Computed values

optB88-vdW gives AgPS in Pnma, #62 (remark: doubtful: it includes the strain energy of another functional's geometry) a formation energy from the elements of -0.17 eV atom⁻¹. HSE06 predicts that Ti2ZnAl3 in P63/mmc, #194 has a K0 of 120 GPa. M06-SX gives AgAu3TeSe in Cm, #8 (remark: doubtful: it includes the strain energy of another functional's geometry) an Ag4TeSe–Au4TeSe mixing energy (P4mm endmembers as reference) of -18.95 meV atom⁻¹. optB86b-vdW gives wolframite-type scandium niobate in P2/c, #13 (remark: doubtful: it includes the strain energy of another functional's geometry) a formation energy from the elements of -3.23 eV atom⁻¹. r2SCAN+D3(BJ)-ATM gives Zn7Se2S4Te in Cm a mh* (harmonic average over directions) of 0.394 mₑ and a Zn7Se6Te–Zn7S6Te mixing energy (Imm2 endmembers as reference) of 5.059 meV atom⁻¹. SCAN predicts that WPt2 in I4/mmm, #139 (remark: doubtful) has a ⟨vF⟩ of 3.055 10⁵ m/s. r2SCAN gives MgPt2Ni in C2/m, #12 a magnetization M of 0.27 Bohr magnetons per atom. SG4 predicts that HfTiSi2O8 in I-4m2, #119 has an average volume per atom of 10.2 Å^3/atom. r2SCAN+rVV10 gives Pb2Sn2S3Se in R-3m, #166 (-1.5% uniaxial strain along [0001]) a computed bandgap of 0.00 eV. PBEsol+DMFT gives Ni5Au in P4/mmm, #123 a computed bandgap of 0.00 eV. PBEsol predicts that Mg2CdAu3Zn2 in Immm, #71 has a formation energy from the elements of -0.34 eV atom⁻¹. r2SCAN+rVV10 gives BaSrPd2Ga2Sn4 in Amm2, #38 a density of electronic states g(E) within roughly 0.2 eV on either side of the Fermi level of 0.347 states/eV per atom. PBEsol gives Zr2NbCo2 in Immm a lowest optical phonon frequency at Γ (imaginary shown as negative) of 117.9 cm⁻¹. r2SCAN+rVV10 predicts that Pd2Te2IBr3 in Pm, #6 has a unit-cell edge length a of 6.825 Å, a lattice parameter b of 3.912 Å, a cell parameter along the c axis of 8.854 Å, a D_calc of 6.302 g/cc, a mean distance to the closest neighbouring atom of 2.700 Å and an angle β between the conventional lattice vectors a and c of 111.5 °. BEEF-vdW predicts that ScPt6Al in P4/mmm, #123 has a density of electronic states g(E) within roughly 0.2 eV on either side of the Fermi level of 0.679 states/eV per atom. SevenNet-0+D3(BJ) (machine-learned potential) predicts that HfSnO4 in I-4m2, #119 has an average volume per atom of 14.1 Å^3/atom. PBEsol gives TaNb5Co2 in I4/mmm, #139 an average volume per atom of 15.7 Å^3/atom. LDA predicts that YScSbAsO8 in I-4m2, #119 has an ε∞ (isotropic average) of 4.086, an orientationally averaged refractive index in the long-wavelength limit of 2.022 and a birefringence (ne − no) of 0.131. TM gives Cu3TaSe3Te in R3m, #160 a formation energy from the elements of -0.38 eV atom⁻¹. DD-RSH-CAM gives MgZnTe2 in P-4m2, #115 (-0.75% biaxial strain in the (001) plane) a computed bandgap of 3.02 eV. r2SCAN predicts that Cu2AuIn in P4/mmm, #123 has a density of electronic states g(E) within roughly 0.2 eV on either side of the Fermi level of 0.255 states/eV per atom, a ⟨vF⟩ of 11.66 10⁵ m/s, a GH of 34.82 GPa, a VRH Young's modulus of 95.95 GPa, a C11 of 180.6 GPa and a C12 of 94.58 GPa. PBEsol gives Cs2AgF5 in P4/mmm, #123 (remark: doubtful: it relaxed to a cell whose proportions differ from the given one's by over 8%) a formation energy from the elements of -1.99 eV atom⁻¹. PBEsol gives MoPt2 in Immm, #71 an average volume per atom of 14.9 Å^3/atom. As measured, it has a volume of 14.77 Å³/atom (diffraction). PBEsol predicts that Ba2CuIn in Fm-3m, #225 has a lowest optical phonon frequency at Γ (imaginary shown as negative) of 42.21 cm⁻¹.